Computed values

Calculations on CoCu₂Ni (P3m1) with PET-OMat-S (machine-learned potential) yield a shear modulus (Hill average) of 65.23 GPa, a Young's modulus (Hill average) of 173.2 GPa, an elastic constant C11 of 271.9 GPa, an elastic constant C12 of 138.9 GPa, an elastic constant C13 of 97.52 GPa and an elastic constant C33 of 296.0 GPa.
With SevenNet-0 (machine-learned potential), we obtain for Zr₂CSn MAX phase a shear modulus (Hill average) of 43.57 GPa, a Young's modulus (Hill average) of 117.0 GPa, an elastic constant C11 of 170.7 GPa, an elastic constant C12 of 86.12 GPa, an elastic constant C13 of 103.4 GPa and an elastic constant C33 of 200.0 GPa. Experiment gives it a Young's modulus of 178 GPa.
With DFT (LDA), we obtain for RuFeSe₄ (P2/m) a shear modulus (Hill average) of 98.04 GPa, a Young's modulus (Hill average) of 242.0 GPa, a Poisson's ratio (Hill average) of 0.234, a longitudinal speed of sound in a polycrystal of 5.985 km/s and a transverse speed of sound in a polycrystal of 3.526 km/s.
With PET-MAD-S 1.6 (machine-learned potential), we obtain for Al2CS (R-3m) a shear modulus (Hill average) of 117.6 GPa, a Young's modulus (Hill average) of 276.3 GPa, an elastic constant C11 of 338.9 GPa, an elastic constant C12 of 39.97 GPa, an elastic constant C13 of 34.78 GPa and an elastic constant C33 of 378.5 GPa.
Calculations on WB4 (Immm) with MACE-MPA-0 (machine-learned potential) yield a shear modulus (Hill average) of 193.1 GPa and a Young's modulus (Hill average) of 465.3 GPa.
Calculations on ordered TlBr₀.₅Cl₀.₅ (P4/mmm) with DFT-PBE yield a shear modulus (Hill average) of 8.14 GPa, a Young's modulus (Hill average) of 21.63 GPa, an elastic constant C11 of 31.13 GPa, an elastic constant C12 of 19.41 GPa and an elastic constant C13 of 12.45 GPa.
With rev-vdW-DF2, we obtain for AuCl (P42/ncm) a shear modulus (Hill average) of 6.49 GPa, a Young's modulus (Hill average) of 17.36 GPa, an elastic constant C11 of 25.57 GPa, an elastic constant C12 of 19.63 GPa and an elastic constant C13 of 13.77 GPa.
With PET-OMAD-S (machine-learned potential), we obtain for Al₂TaVO₈ (P2) a shear modulus (Hill average) of 84.92 GPa, a Young's modulus (Hill average) of 225.1 GPa, a Poisson's ratio (Hill average) of 0.326, a longitudinal speed of sound in a polycrystal of 7.426 km/s, a transverse speed of sound in a polycrystal of 3.777 km/s and an elastic Debye temperature of 592.5 K.
With PET-MAD-S 1.6 (machine-learned potential), we obtain for CuSbS₂ (C2/m) a shear modulus (Hill average) of 15.85 GPa, a Young's modulus (Hill average) of 44.07 GPa, a Poisson's ratio (Hill average) of 0.390, a longitudinal speed of sound in a polycrystal of 4.008 km/s, a transverse speed of sound in a polycrystal of 1.701 km/s and an elastic Debye temperature of 214.9 K. Experiment gives CuSbS2 (Pnma) a longitudinal speed of sound of 3.13 km/s (single crystal, ultrasound).
With PET-MAD-S 1.6 (machine-learned potential), we obtain for MgSiAs₂ (Pna2₁) a shear modulus (Hill average) of 30.97 GPa, a Young's modulus (Hill average) of 79.40 GPa, a Poisson's ratio (Hill average) of 0.282, a longitudinal speed of sound in a polycrystal of 5.352 km/s, a transverse speed of sound in a polycrystal of 2.949 km/s and an elastic Debye temperature of 341.2 K.
Calculations on Ti2CdPb (I4/mmm) with PET-OMAD-S (machine-learned potential) yield a shear modulus (Hill average) of 38.62 GPa, a Young's modulus (Hill average) of 102.1 GPa, a highest zone-centre vibration of the computed cell of 246.9 cm⁻¹ and an energy relative to the Pmmm order of -21.49 meV/atom.
Calculations on ordered Sn₀.₂Ge₀.₈Se (Cm) with MACE-MPA-0 (machine-learned potential) yield a shear modulus (Hill average) of 13.57 GPa, a Young's modulus (Hill average) of 35.68 GPa, a Poisson's ratio (Hill average) of 0.315, a longitudinal speed of sound in a polycrystal of 3.038 km/s, a transverse speed of sound in a polycrystal of 1.580 km/s and an elastic Debye temperature of 181.1 K.
Calculations on SnPbSi6 (R3m) with DFT (LDA) yield a shear modulus (Hill average) of 48.07 GPa, a Young's modulus (Hill average) of 119.3 GPa, an elastic constant C11 of 148.3 GPa, an elastic constant C12 of 47.03 GPa, an elastic constant C13 of 37.11 GPa and an elastic constant C33 of 151.6 GPa.
With PET-OMat-S (machine-learned potential), we obtain for Sr2TiMnO6 (P4/mmm) (remark: not the ground state) a shear modulus (Hill average) of 102.5 GPa, a Young's modulus (Hill average) of 249.2 GPa, an elastic constant C11 of 269.4 GPa, an elastic constant C12 of 79.45 GPa, an elastic constant C13 of 81.03 GPa and an elastic constant C33 of 297.6 GPa.
With PET-OMat-S (machine-learned potential), we obtain for Pb₂BiTaS₆ (C2/m) a shear modulus (Hill average) of 18.41 GPa, a Young's modulus (Hill average) of 49.98 GPa, a Poisson's ratio (Hill average) of 0.358, a longitudinal speed of sound in a polycrystal of 3.572 km/s, a transverse speed of sound in a polycrystal of 1.681 km/s and an elastic Debye temperature of 191.6 K.
With DFT-PBEsol, we obtain for Tl₂SnF₆ (P-3m1) a shear modulus (Hill average) of 12.43 GPa, a Young's modulus (Hill average) of 33.18 GPa, an elastic constant C11 of 56.82 GPa, an elastic constant C12 of 30.61 GPa and an elastic constant C13 of 23.76 GPa.